## ordered AlP0.25As0.25Sb0.5 in R3m, no. 160, shear strain of +1.2% between the [1-100] and [11-20] directions
DFT-HSE06 results
lowest optical-branch frequency at the BZ center (negative for an imaginary mode): 47.32 cm^-1

## ordered CaSi1.5Ge0.5O5 in P-1, no. 2
DFT-r2SCAN results
ε∞ (isotropic average): 3.177
direction-averaged n(0): 1.782

## HfZrSi4C6 in Cm
DFT-PBEsol results
K0: 189 GPa

## Mg2ScSn in P4/mmm, no. 123, +1.2% biaxial strain parallel to (001)
SG4 results
density of electronic states g(E) within roughly 0.2 eV on either side of the Fermi level: 0.383 states/eV per atom
average Fermi velocity: 6.335 10⁵ m/s
strain energy: 2.665 meV per atom
mean in-plane normal stress in the tension-positive convention: 1.648 GPa

## NaAgZnSiTe4 in I-4
DFT-HSE06 results
remark: doubtful: the cell and its end members may not have kept one structure
ΔE_mix vs. I-4 Na2ZnSiTe4 and I-4 Ag2ZnSiTe4: 1.999 meV per atom

## Na2LiInBr2Cl4 in P1, no. 1, ε_[100] = -0.8%, uniaxial
DFT-r2SCAN results
strain energy: 0.171 meV per atom
uniaxial stress σ (positive in tension): -0.257 GPa

## tungsten oxytrichloride in Cmcm, no. 63
rVV10 results
mean atomic volume: 22.1 Å³ per atom

## cesium hexabromoniobate(V) in R-3m, no. 166
SCAN+rVV10 results
heat of formation: -1.46 eV per atom

## Ti3GaAl2 in Cmmm, no. 65
DFT-r2SCAN results
total EPC strength λ: 0.366
mean free path le of conduction electrons at room temperature: 6.099 nm

## KCuSe in Cmcm, on the lattice of KCuS
AM05 results
calculated smallest direct gap: 1.807 eV

## SrPtAs in Fdd2
optB88-vdW results
density of electronic states g(E) within roughly 0.4 eV on either side of the Fermi level: 0.419 states/eV per atom

## gold
DFT-r2SCAN results
mean atomic volume: 17.6 Å³ per atom
observed: volume = 16.96 Å³/atom (diffraction)

## yttrium dialuminide in P63/mmc, no. 194
revTPSS results
mean atomic volume: 20.0 Å³ per atom

## Rb2KIrO6 in Fm-3m, no. 225
DFT-HSE06 results
strong-absorption onset (α = 10 μm⁻¹): 2.307 eV
reflectance at 589 nm: 27.23 %
589 nm refractive index: 3.181
extinction coefficient κ (λ = 589 nm): 0.077
193 nm refractive index: 1.609
extinction coefficient κ (λ = 193 nm): 0.000

## ZrAgGa in I4mm, no. 107
r2SCAN+D3(BJ)-ATM results
heat of formation: -0.27 eV per atom

## stannite copper zinc germanium sulfide
rev-vdW-DF2 results
heat of formation: -0.55 eV per atom

## ordered CaCuP0.5As0.5 in P-6m2, no. 187, ε_[1-100] = +1.6%, uniaxial
BLYP results
strain energy: 2.070 meV per atom
uniaxial stress σ (positive in tension): 2.017 GPa

## Ba2InO3Br in P4/nmm, no. 129, +1% biaxial strain parallel to (001)
DFT-r2SCAN results
static relative permittivity: 22.8

## ZrWSn2Se8 in C2/m, no. 12
DFT-HSE06 results
mean atomic volume: 26.7 Å³ per atom

## CdAt2 in P42/nmc
HSE06+D3 results
lattice constant a: 4.502 Å
c: 13.41 Å
calculated density: 6.505 g/cm³
mean distance to the closest neighbouring atom: 2.895 Å
average distance between Cd and its 4 nearest neighbours: 2.895 Å

## Cu2HgSiSe2S2 in Fmm2, no. 42
DFT-r2SCAN results
average electron effective mass: 0.14 m0

## CrPt2 in Immm, no. 71
DFT (LDA) results
remark: not the ground state; doubtful
density of electronic states g(E) within roughly 0.2 eV on either side of the Fermi level: 0.883 states/eV per atom
average Fermi velocity: 3.606 10⁵ m/s

## BaHfSb2 in R-3m, no. 166, cell parameters taken from BaHfAs2
DFT-HSE06 results
density of electronic states g(E) within roughly 0.2 eV on either side of the Fermi level: 0.171 states/eV per atom
average Fermi velocity: 7.723 10⁵ m/s

## CaZnO2 in R-3m
DFT-PBEsol results
mean atomic volume: 15.7 Å³ per atom